Simulation summary

r²SCAN gives the (111) surface of NaCaSb [P4/nmm] a surface energy of 0.48 J/m².

r2SCAN+rVV10 predicts that Mn$_4$HTe$_2$Br$_3$ [P2$_1$] has a net magnetic moment of 0.00 μB per atom.

r2SCAN+rVV10 predicts that Au$_2$Se [P4/nmm] (spin-unpolarized) has a density of 10.91 g/cm³, a cohesive energy of 3.40 eV/atom and a states at Fermi level of 0.004 per eV per atom.

r²SCAN gives SrFeAsO [P2$_1$/m] a net magnetic moment of 0.00 μB per atom.

r²SCAN predicts that Mg$_3$InN$_3$ [P2/m] has a density of 4.06 g/cm³, an energy above competing phases of 48 meV/atom and a cohesive energy of 3.77 eV/atom.

r²SCAN gives Ta$_2$MoN$_5$ [P321] a density of 9.41 g/cm³, an energy above competing phases of 247 meV/atom, a cohesive energy of 6.45 eV/atom and a states at Fermi level of 0.31 per eV per atom.

r²SCAN predicts that MnCuP [R$\bar{3}$m] has a volume of 14.6 Å³ per atom.

r2SCAN+U predicts that HfTi$_3$O$_5$ [P$\bar{1}$] has a largest atomic moment of 0.83 μB and a magnetisation of 0.00 T.

In the lab, U2SiO8·2H2O (Fddd) shows a volume of 12.83 Å³/atom (diffraction). the RPA on the volume (on r2SCAN's orbitals) predicts that U$_2$SiO$_8$·2H$_2$O [Fddd] has a volume by the RPA of 12.52 Å³ per atom.

r2SCAN+rVV10 predicts that TaVSbTe$_6$ [P$\bar{3}$1c] has a formation energy of -0.25 eV per atom.

In the lab, Mn2TiO4 (Fd-3m) shows a volume of 11.67 Å³/atom (diffraction). r2SCAN+U predicts that manganese orthotitanate [Imma] has a volume of 11.7 Å³ per atom.

r²SCAN gives Hf$_2$V$_5$Ni$_3$ [Pmma] a density of 9.31 g/cm³, an energy above competing phases of 57 meV/atom, a cohesive energy of 5.22 eV/atom and a states at Fermi level of 1.00 per eV per atom.

r2SCAN+rVV10 predicts that NbVS$_3$ [P321] has a calculated least direct gap of 0.48 eV.

HSE06 predicts that rubidium cyanate [Pbcm] has a calculated band gap of 6.28 eV.

r²SCAN predicts that Sr$_2$SbF [R$\bar{3}$m] has a volume of 28.8 Å³ per atom.

PBEsol gives the (310) face of FeBe$_3$H$_4$ [P$\bar{4}$3m] (spin-unpolarized) a surface energy of 0.94 J/m².

PBEsol gives Fe$_3$Ni$_3$C [Pbcm] a density of 8.44 g/cm³, an energy above competing phases of 134 meV/atom and a states at Fermi level of 0.65 per eV per atom.

PBEsol+DMFT at 600 K with a fixed double counting gives Pd$_2$CoIn [I4/mmm] (double counting: fixed, kelvin: 600) a magnetic ions' share of the states at the poorer edge of the gap by DMFT, taken as 0 if there is no gap or a wide band sets it of 0.00 %.

r²SCAN gives the (10-10) surface of ZnGaAsPo [P3m1] a surface energy of 0.38 J/m².

r²SCAN predicts that HfRu5Cu2 [I4/mmm] has a density of 12.01 g/cm³, an energy above competing phases of 292 meV/atom, a cohesive energy of 5.63 eV/atom and a states at Fermi level of 0.86 per eV per atom.

r²SCAN gives TlYbZnCl$_7$ [P$\bar{1}$] a density of 3.87 g/cm³, an energy above competing phases of 18 meV/atom and a cohesive energy of 3.10 eV/atom.

When LiGaSe2 (Pna21) is measured, the band gap is 3.65 eV (single crystal, 298 K). HSE06 gives beta-NaFeO2-type lithium gallium diselenide a calculated band gap of 3.19 eV.

r2SCAN+rVV10 predicts that Sr$_5$Bi$_6$NiO$_{12}$Br$_6$ [Amm2] has a volume of 20.6 Å³ per atom.

r2SCAN+rVV10 predicts that Bi$_2$SiS$_5$ [P2$_1$/c] has a volume of 24.4 Å³ per atom.

r²SCAN gives Ti$_7$SiN$_8$ [Fm$\bar{3}$m] a formation energy of -1.67 eV per atom.

r²SCAN gives Ba$_2$Y$_2$S$_5$ [C2/m] a density of 4.04 g/cm³, an energy above competing phases of 90 meV/atom and a cohesive energy of 5.39 eV/atom.

r2SCAN+rVV10 predicts that Ti2SiO6 [I-4] has a formation energy of -3.23 eV per atom.

PBEsol gives the (110) face of Hf$_3$Ni$_8$Zn$_5$ [Pm$\bar{3}$m] (spin-unpolarized) a surface energy of 1.80 J/m².

r²SCAN predicts that scandium monoboride [Pnma] has a net magnetic moment of 0.00 μB per atom.

When LaAlO3 (perovskite, R-3c) is measured, the band gap is 5.6 eV. r²SCAN gives lanthanum aluminium oxide [C2/m] a calculated band gap of 4.27 eV.

r²SCAN gives Ta$_6$ReAu [Pm$\bar{3}$] a shear modulus of 112 GPa and a Young's modulus of 291 GPa.

r²SCAN predicts that Mn$_2$FeGe [I$\bar{4}$m2] has a volume of 13.0 Å³ per atom.